Calculated properties

HSE run on Ag3Al5 in Cm, (010) surface, 5.8 Å film finished: calculated band gap = 0.0 eV
r2SCAN-L run on purple plague (AuAl2) in Fm-3m finished: density of states within about 0.4 eV of the Fermi level = 0.301 states/eV per atom
HSE run on Zr-Zn-In compound Zr4ZnIn in C2/m, (110) surface plane, 14.5 Å thick layer (remark: doubtful: it includes the strain energy of another functional's geometry) finished: surface energy = 1.6 J/m²
GGA-PBEsol run on Hf-Ru-Ga compound Hf6RuGa2 in P-62m, cadmium at the gallium position, substitution level 1/6 (remark: doubtful) finished: substitution energy = 1.5 eV
rev-vdW-DF2 run on Ta-Ga compound Ta5Ga3 in I4/mcm (remark: doubtful: it includes the strain energy of another functional's geometry) finished: formation energy = -0.2 eV per atom [measured: formation enthalpy = -226.4 kJ/mol (powder, direct synthesis calorimetry at 1373 K)]
DFT-LDA run on Ti2VGe2 in P4/mbm finished: density of states within about 0.2 eV of the Fermi level = 0.613 states/eV per atom
MACE-MPA-0 (machine-learned potential) run on calcium gallium silicide Ca8Ga2Si in C2/m finished: bulk modulus = 26 GPa
GGA-PBEsol run on Pd-Ag compound Pd3Ag in P6_3/mmc, (0001) surface plane, 6.9 Å thick layer finished: work function = 5.3 eV